Formula; Symmetry; System; Method; Remark; E_form [eV atom⁻¹]; experiment
MoW3S6Se2; No. 44; -; rev-vdW-DF2; -; -0.90; -
NbWC; P3m1; -; PBE; -; -0.35; -
InAlO3; I4/mcm; -; PBE; doubtful: it includes the strain energy of another functional's geometry; -2.04; -
Ni3IrGeSi3; No. 6; -; PBEsol; -; -0.54; -
Hf2CaSr2O7; No. 107; -; PBE; -; -3.26; -
Ge2Bi2Se2Te3; No. 8; -; PET-MAD-S 1.6 (machine-learned potential); -; -0.17; -
TeMo3O12; No. 6; -; rVV10; -; -1.70; -
HfGeTi2O8; No. 25; -; rVV10; -; -2.82; -
Al2NP; No. 164; -; LDA; -; -0.49; -
δ1-molybdenum mononitride; -; -; PBE+D2; doubtful: it includes the strain energy of another functional's geometry; -0.45; MoN (phase not stated): formation enthalpy = -17 kcal/mol
CsScNb2O7; P4/mmm; -; PBEsol; -; -2.69; -
SnCuAg2; No. 156; -; MACE-MPA-0 (machine-learned potential); -; 0.15; -
C15 Ir2Ca; No. 227; -; PBE; doubtful: it includes the strain energy of another functional's geometry; -0.41; -
ZrNb3Si4; Pmm2; -; LDA; -; -0.44; -
Cr13Lu3B2; No. 191; -; PBE; -; 0.11; -
Cs6VSiF14; Cmmm; -; PBE+U; -; -3.25; -
Co3Ru4LiO12; No. 204; -; PBE+U; -; -1.42; -
In9ScLa2; No. 164; -; WC; doubtful: it includes the strain energy of another functional's geometry; -0.45; -
GeBi2Te4; -; two-dimensional (2D) nanosheet; PBEsol; -; -0.13; -
SnSi2Ge3; No. 156; -; r2SCAN; doubtful: it includes the strain energy of another functional's geometry; 0.11; -
In3BiO6; No. 146; -; PBEsol; -; -1.54; -
YGaBN3; No. 63; -; LDA; doubtful: it includes the strain energy of another functional's geometry; -0.78; -
Hf3GeO8; No. 123; -; MACE-MPA-0 (machine-learned potential); -; -3.01; -
ordered ZrS1.25Te0.75; No. 6; -; PBE+D3(BJ); -; -1.36; -
HfGe2SiO8; No. 6; -; PBEsol; -; -2.36; -
WMo3S3Te5; Cm; -; rVV10; -; -0.41; -
Pt3SSe5; No. 156; -; LDA; doubtful: it includes the strain energy of another functional's geometry; -0.43; -
Hf2CN; Cm; -; LDA; doubtful: it includes the strain energy of another functional's geometry; -1.65; -
RuNiSi4; P4/mmm; -; PBE; -; -0.34; -
PtNi; P4/nmm; -; PET-OMat-S (machine-learned potential); -; -0.04; PtNi (P4/mmm): formation enthalpy = -19 kJ/mol, or -0.096 eV/atom (298 K, calorimetry)
half-Heusler PtHoSb; -; -; r2SCAN; -; -1.25; -
Ag2MnGeS4; I-42m; -; PBEsol; not the ground state; -0.16; -